Calculated properties

Formula, Space group, System, Theory, Remark, Result, experiment
ordered Ge0.3Si0.7, "R3m, #160", +1.5% (0001) biaxial strain, r2SCAN, without LO-TO splitting, top zone-centre optical mode 495 cm⁻¹, "Ge0.3Si0.7 (alloy, Fd-3m): highest zone-centre phonon 499 cm⁻¹ (film, Raman)"
Y2PtCu, Amm2, -, r2SCAN, -, unit-cell edge length a 4.402 Å; lattice parameter b 3.827 Å; cell length c 10.39 Å; calculated density 8.282 g/cc; ⟨dNN⟩ 2.830 Å, -
Ga5N2As3, "I-4m2, #119", -, PBEsol0, -, calculated VBM–CBM gap 1.40 eV, -
francium gold sulfide FrAu3S2, "P-3m1, #164", -, PBEsol, -, direction-averaged hole mass mh (harmonic mean) 0.465 m0; G_Hill 5.20 GPa; E_VRH 13.53 GPa; elastic stiffness c11 23.99 GPa; elastic stiffness c12 10.92 GPa, -
tin iridium fluoride SnIrF6, "R-3, #148", -, SevenNet-l3i5 (machine-learned potential), -, K0 13 GPa, -
SiSn, R-3m, -, r2SCAN, -, D(E) averaged from about 0.2 eV below to about 0.2 eV above EF 0.171 states/eV per atom, -
As4O7, "P-1, #2", -, PBEsol, -, average volume per atom 13.0 Å³ per atom, -
zinc lead bismuth antimonide ZnPbBiSb, "Cc, #9", -, PET-MAD-S 1.6 (machine-learned potential), -, E_form 0.02 eV/atom, -
In2Al3As4Sb, "R3m, #160", -, PBE0, -, calculated VBM–CBM gap 1.70 eV, -
ScPt2Cu, I4/mmm, -, r2SCAN, -, electron-phonon resistivity at 300 K 8.4 μΩ-cm, -
MgSm3Y2 intermetallic, "P4/mmm, #123", -, SevenNet-l3i5 (machine-learned potential), without LO-TO splitting, top zone-centre optical mode 167 cm⁻¹, -
SrScAu2Ga2 intermetallic, "P-3m1, #164", -, PET-OMAD-S (machine-learned potential), -, average volume per atom 21.1 Å³ per atom, -
ScMo5, C2/m, at 3 GPa, MACE-MPA-0 (machine-learned potential), -, average volume per atom 16.2 Å³ per atom, -
SrSnP2O8, "C2/m, #12", -, WC, -, calculated VBM–CBM gap 3.89 eV, "SrSnP2O8 (phase not stated): optical gap 3.76 eV (UV absorption edge, UV-Vis absorption)"
HfTeCl2, "R3m, #160", -, TPSS, -, calculated VBM–CBM gap 1.46 eV, -
AgCu2SbTe4, "I-42m, #121", -, SevenNet-l3i5 (machine-learned potential), -, average volume per atom 30.4 Å³ per atom, -
titanium platinum oxide TiPtO4, "I41md, #109", lattice parameters set to SnPtO4 values, HSE06, -, ⟨dNN⟩ 1.991 Å; ⟨d⟩ from the Ti site to its 6 NNs 2.001 Å, -
zirconium iridium nickel silicide ZrIrNiSi2, "I-4m2, #119", -, r2SCAN, -, E_form -0.90 eV/atom, -
Nb4Ru, R-3m, -, PBEsol, -, K0 215 GPa, -
yttrium scandium platinum antimonide YSc3Pt4Sb4, "P-43m, #215", -, PET-OMAD-S (machine-learned potential), -, polycrystalline shear wave velocity 2.401 km s⁻¹; Debye temperature ΘD from the average sound velocity 286.8 K, -
K2Be2PAs, "P-6m2, #187", -, N12, -, average volume per atom 21.0 Å³ per atom, -
Hf6NiGe2, P-62m, -, PET-OMat-S (machine-learned potential), -, E_form -0.52 eV/atom, -
GeSn6C, "P3m1, #156", +1.2% (0001) biaxial strain, HSE03, -, calculated VBM–CBM gap 0.00 eV, -
tetragonal tungstia, "P4/ncc, #130", "ε_[110] = -1.5%, uniaxial", PET-OMAD-S (machine-learned potential), -, wavenumber of the lowest-lying optical phonon at the Brillouin zone centre (negative if imaginary) -37.54 cm⁻¹, -
potassium tin bromide K2SnBr4, "C2/m, #12", -, r²SCANh, -, calculated VBM–CBM gap 3.21 eV, -
Ta4Rh3Au, I4/mmm, -, PET-OMat-S (machine-learned potential), -, average volume per atom 16.2 Å³ per atom, -
WAlO4, C2/m, -1% biaxial strain in the (001) plane, HSE06, -, wavenumber of the lowest-lying optical phonon at the Brillouin zone centre (negative if imaginary) 160.4 cm⁻¹, -
TiGeSi, "P4/mmm, #123", -, PBEsol, -, E_form -0.40 eV/atom, -
strontium lead telluride SrPb5Te6, "C2/m, #12", lattice parameters set to SrSn5Te6 values, PBEsol, doubtful, direction-averaged optical dielectric constant 22.50; direction-averaged n(0) 4.744, -
diindium trisulfide (In2S3), "C2/m, #12", -, r²SCAN+D3(BJ), -, direction-averaged optical dielectric constant 7.096; direction-averaged n(0) 2.664, "In2S3 (I41/amd): electronic permittivity 6.5; In2S3 (γ, P-3m1): refractive index 2.84 (300 K, Sb-doped)"
Li2InGaSe2Te2, "C2, #5", -, B3PW91, -, calculated lowest direct band-gap energy E_dir 2.849 eV, -
Rb4SSe, R-3m, -, PBEsol, -, wavenumber of the lowest-lying optical phonon at the Brillouin zone centre (negative if imaginary) 43.83 cm⁻¹; direction-averaged optical dielectric constant 3.343; direction-averaged n(0) 1.828; Δn (ne − no) -0.001, -